First-principles data

At the r2SCAN level, hexagonal Nb2Ta2P3S [P-6m2, No. 187] shows a calculated energy gap of 0.00 eV. When MoN (P63mc) is measured, the band gap is 0 eV (hexagonal, ordered, a metal, no gap). At the r2SCAN level, delta-MoN [P6_3mc, No. 186] shows a calculated energy gap of 0.00 eV. At the r2SCAN level, tetragonal Zn2BeP2 [P4_2/nmc, No. 137] shows a calculated energy gap of 0.80 eV. At the PBEsol level, hexagonal BeTi3Zr3Ge2 [P-62m, No. 189] shows a calculated energy gap of 0.00 eV. According to r2SCAN, tetragonal Zr2InSbTe2 [P-4m2, No. 115] has a calculated energy gap of 0.00 eV. At the r2SCAN level, trigonal Cr5ZnS6 [P-31m, No. 162] shows a calculated energy gap of 0.00 eV. At the HSE06 level, PbGeO4 [Pbcn] shows a calculated energy gap of 1.25 eV. According to HSE06, rhombohedral In2Mg3BiPbTlO12 [R3, No. 146] has a calculated energy gap of 2.08 eV. At the DD-RSH-CAM with spin-orbit coupling level, monoclinic Ta2BiY2LaO12 [P2/c, No. 13] shows a calculated energy gap of 4.38 eV. At the r2SCAN level, orthorhombic AlPtNd [Pnma, No. 62] (remark: 4f levels left out) shows a calculated energy gap of 0.00 eV. At the r2SCAN level, tetragonal ZnOsHf2 [P4/mmm, No. 123] shows a calculated energy gap of 0.00 eV. According to r2SCAN+rVV10, rhombohedral Nb3N2 [R-3c, No. 167] has a calculated energy gap of 0.00 eV. According to r2SCAN, monoclinic Ta2BiY2TlO12 [P2/c, No. 13] has a calculated energy gap of 1.24 eV. At the DD-r2SCANH with spin-orbit coupling level, YBiHf2O8 [Fmm2] shows a calculated energy gap of 3.28 eV. According to DD-r2SCANH with spin-orbit coupling, tetragonal ordered NaMg0.75Cd0.25ZnAlS4 [I-4, No. 82] has a calculated energy gap of 4.73 eV. According to r2SCAN, cubic Co2ZrSc [Fm-3m, No. 225] has a calculated energy gap of 0.00 eV. According to HSE06, orthorhombic Al2CO [Pna2_1, No. 33] has a calculated energy gap of 3.95 eV. According to r2SCAN, orthorhombic Mo5B6 [Cmmm, No. 65] has a calculated energy gap of 0.00 eV. Experiment gives In0.8Ga0.2N (alloy, P63mc) a band gap of 0.98 eV (film, 10 K, photoluminescence). At the HSE06 level, monoclinic ordered In0.8Ga0.2N [P2_1, No. 4] shows a calculated energy gap of 1.05 eV. At the HSE06 level, tetragonal WAl2O6 [P4_2/mnm, No. 136] shows a calculated energy gap of 3.05 eV. At the PBE0 level, rhombohedral NH4NaLi2Lu3Be2F17 [R3, No. 146] shows a calculated energy gap of 9.44 eV. At the r2SCAN+rVV10 level, tetragonal BiSc2 [P4/nmm, No. 129] shows a calculated energy gap of 0.00 eV. According to HSE06, monoclinic Co2CaO4 [P2_1/m, No. 11] has a calculated energy gap of 4.10 eV. At the HSE06 level, diamond-cubic Ge [Fd-3m] shows a calculated energy gap of 0.77 eV. At the r2SCAN level, orthorhombic Be2Ni2CoZr [Cmmm, No. 65] shows a calculated energy gap of 0.00 eV. According to r2SCAN, tetragonal Be3Rh2Co2Si [P-4m2, No. 115] has a calculated energy gap of 0.00 eV. At the G0W0 with spin-orbit coupling level, tetragonal K3CsGe9 [I4mm, No. 107] shows a calculated energy gap of 2.05 eV. According to r2SCAN, tetragonal Co6Fe9B2 [I4_1/amd, No. 141] has a calculated energy gap of 0.00 eV. At the G0W0 with spin-orbit coupling level, Be2HfF8 [P4/nnc] shows a calculated energy gap of 11.89 eV. In experiments on SnO2 (P42/mnm), the band gap is 3.6 eV (bulk). At the G0W0 with spin-orbit coupling level, rutile SnO2 [P4_2/mnm, No. 136] shows a calculated energy gap of 3.31 eV. According to DD-r2SCANH, trigonal NaSi2N3 [P3_1, No. 144] has a calculated energy gap of 6.70 eV. At the DD-RSH-CAM with spin-orbit coupling level, WTe3O12 [P-1] shows a calculated energy gap of 4.57 eV.